Calculated properties

## CaGeTe2 (space group Pm)
HSE results
theoretical smallest direct gap: 1.39 eV

## ordered Na0.8Li0.2H (space group Immm)
HSE results
theoretical smallest direct gap: 4.92 eV

## Ag2BeS4Si (space group Pc)
HSE results
theoretical smallest direct gap: 3.58 eV
theoretical Eg^SOC: 3.54 eV

## Zn3V2O8 (space group Cmce)
HSE results
theoretical smallest direct gap: 4.41 eV
measured: band gap = 2.96 eV (powder, UV-vis absorption edge with integrating sphere)

## CaCu2S2 (space group P-3m1)
HSE results
theoretical smallest direct gap: 2.42 eV

## corundum-type O3V2
HSE results
theoretical smallest direct gap: 1.83 eV
measured: O3V2 (C2/c): band gap = 0.6 eV (at an unstated temperature)

## alpha-Cu2O7V2
HSE results
theoretical smallest direct gap: 3.60 eV
ρ: 3.95 g cm⁻³
energy relative to the most stable decomposition products: 12 meV/atom
measured: density = 3.969 g/cm³ (α, single crystal, measured density)

## cubic perovskite CaO3Ti
HSE results
theoretical smallest direct gap: 3.91 eV
measured: CaO3Ti (orthorhombic perovskite, Pnma): smallest direct gap = 3.5 eV (Gamma-Gamma, approximate)

## chalcopyrite As2BeGe
HSE results
theoretical smallest direct gap: 1.71 eV
theoretical Eg^SOC: 1.18 eV

## inverse perovskite BaH3Li
HSE results
theoretical smallest direct gap: 3.65 eV

## GeIn2Se (space group I-42d)
HSE results
theoretical smallest direct gap: 0.49 eV

## triclinic CaGe2O5
HSE results
theoretical smallest direct gap: 4.65 eV

## CaLi2O4Si (space group I-42m)
HSE results
theoretical smallest direct gap: 7.73 eV

## AgAl4GaS8 (space group P-42m)
r²SCAN results
theoretical smallest direct gap: 2.50 eV

## LiClO4·3H2O (space group P63mc)
HSE results
theoretical smallest direct gap: 7.75 eV

## CaLa2S4 (space group I-42d)
HSE results
theoretical smallest direct gap: 3.07 eV
ρ: 4.53 g cm⁻³
energy relative to the most stable decomposition products: 14 meV/atom
measured: CaLa2S4 (Th3P4 type, I-43d): band gap = 2.7 eV (powder), density = 4.48 g/cm³ (direct density measurement)

## Ca4HgO5 (space group C2/m)
HSE results
theoretical smallest direct gap: 3.29 eV

## zircon-type GdO4V
r2SCAN+U results
theoretical smallest direct gap: 3.41 eV

## Ca(H2PO4)2·H2O (space group P-1)
HSE06+D3 results
theoretical smallest direct gap: 7.59 eV
ρ: 2.28 g cm⁻³
energy relative to the most stable decomposition products: -1 meV/atom
measured: density = 2.22 g/cm³ (triclinic, 289 K)

## Al2CS (space group R-3m)
HSE results
theoretical smallest direct gap: 2.96 eV

## Sr2ZnTeO6 (space group C2/m)
HSE results
theoretical smallest direct gap: 3.51 eV
theoretical Eg^SOC: 3.52 eV
measured: band gap = 4.14 eV (powder, 298 K, diffuse reflectance)

## Ba8H2OSb4 (space group I4/mmm)
HSE results
theoretical smallest direct gap: 1.18 eV

## F6Li2V (space group P42/mnm)
HSE results
theoretical smallest direct gap: 3.49 eV
ρ: 3.12 g cm⁻³

## Cr2Cu5O10 (space group P-1)
r2SCAN+U results
theoretical smallest direct gap: 0.58 eV